monoclinic Al₅Cu₄Rh (No. 12) (+1.5% biaxial strain in the (010) plane) was studied in PBEsol, where its cell volume per atom equals 14.1 Å³ per atom. BaGe7P10 (P1) was studied in PET-MAD-S 1.6+D3(BJ) (machine-learned potential), where its cell volume per atom equals 21.6 Å³ per atom. ZrSnSi2O8 (I-4) was studied in r2SCAN, where its cell volume per atom equals 9.8 Å³ per atom. tetragonal Sc₂Ge₂O₇ (No. 96) was studied in r2SCAN, where its cell volume per atom equals 11.5 Å³ per atom. Within r2SCAN, BaHfN2O8 (P-3) is found to have a cell volume per atom of 12.3 Å³ per atom. C6H9NO4S (P21/c) (at 2 GPa) was studied in rVV10, where its cell volume per atom equals 8.9 Å³ per atom. In experiments on C6H9NO4S (P21/c) at ambient pressure, the volume is 9.61 Å³/atom (163 K, diffraction). monoclinic AlAg₃S₄ (No. 7) was studied in r2SCAN, where its cell volume per atom equals 22.0 Å³ per atom. trigonal BiIn₂Au₂ (No. 164) was studied in PBEsol, where its cell volume per atom equals 24.5 Å³ per atom. rhombohedral ordered Sn₀.₅Ge₀.₅Se (No. 166) (+1% uniaxial strain along [11-20]) was studied in PBEsol, where its cell volume per atom equals 23.9 Å³ per atom. monoclinic GaAu₃Mn (No. 11) (spins alternating (010) planes) was studied in PBEsol, where its cell volume per atom equals 16.1 Å³ per atom. Within MACE-MPA-0 (machine-learned potential), rhombohedral BiHfCa₂O₆ (No. 146) is found to have a cell volume per atom of 14.4 Å³ per atom. Within HSEsol+SOC, ZrCdAl2 (P4/mmm) is found to have a cell volume per atom of 17.9 Å³ per atom. Within r²SCAN+rVV10, trigonal WHf₂S₂Se₄ (No. 156) (-1.2% uniaxial strain along [1-100]) is found to have a cell volume per atom of 23.1 Å³ per atom. tetragonal TiMgO₃ (No. 99) was studied in r2SCAN, where its cell volume per atom equals 12.4 Å³ per atom. In experiments on TiMgO3 (R-3), the volume is 10.25 Å³/atom (diffraction). Within HSE12, orthorhombic Zr₃CP (No. 63) is found to have a cell volume per atom of 16.4 Å³ per atom. cubic SnHf₃ (No. 221) was studied in MACE-MPA-0 (machine-learned potential), where its cell volume per atom equals 21.7 Å³ per atom. Within MACE-MPA-0 (machine-learned potential), Hf3TaTi4 (P4/mmm) is found to have a cell volume per atom of 19.5 Å³ per atom. hexagonal Ni₇Ge (No. 187) was studied in r2SCAN (remark: doubtful), where its cell volume per atom equals 10.8 Å³ per atom. trigonal Sn₂Li₂YCa (No. 164) was studied in PBEsol, where its cell volume per atom equals 23.5 Å³ per atom. Within PBEsol, Heusler Co2MnGa (Fm-3m) is found to have a cell volume per atom of 11.2 Å³ per atom. monoclinic ordered Cd₀.₅Hg₀.₂₅Zn₀.₂₅S (No. 6) (+1.5% biaxial strain in the (001) plane) was studied in Stillinger-Weber (force field), where its cell volume per atom equals 24.0 Å³ per atom. Within GAM, hexagonal Al₂Cu₃Ta (No. 194) is found to have a cell volume per atom of 14.1 Å³ per atom. Within r2SCAN, orthorhombic Ga₂SiO₅ (No. 62) is found to have a cell volume per atom of 11.3 Å³ per atom. Rh3Zn2 (R-3m) was studied in r2SCAN, where its cell volume per atom equals 13.8 Å³ per atom. tetragonal PdPtCo₂Si₂ (No. 115) was studied in PBEsol, where its cell volume per atom equals 13.5 Å³ per atom. Within PBEsol, tetragonal ScSi₂ (No. 139) is found to have a cell volume per atom of 16.4 Å³ per atom. Measurements on ScSi2 (P6/mmm) find a volume of 15.02 Å³/atom (diffraction). orthorhombic ordered Sn₀.₆Si₀.₁Ge₀.₃ (No. 44) (at 1 GPa) was studied in HSE06, where its cell volume per atom equals 29.1 Å³ per atom. tetragonal Al₃AgPr (No. 107) was studied in r2SCAN, where its cell volume per atom equals 20.7 Å³ per atom. Within r²SCAN-L, Co (Pm-3n) is found to have a cell volume per atom of 10.9 Å³ per atom. Experiment gives Co (Fm-3m) a volume of 11.17 Å³/atom (diffraction). Within MEAM (force field), B2 MnNi (+2% uniaxial strain along [001]) is found to have a cell volume per atom of 11.6 Å³ per atom. In experiments on unstrained MnNi (Pm-3m), the volume is 13.23 Å³/atom (diffraction). tetragonal CuAu₇ (No. 139) was studied in r2SCAN, where its cell volume per atom equals 16.9 Å³ per atom. monoclinic SiBr₄ (No. 15) (at 8 GPa) was studied in HSE06+D3, where its cell volume per atom equals 24.1 Å³ per atom. When SiBr4 (P21/c) at ambient pressure is measured, the volume is 33.91 Å³/atom (147 K, diffraction).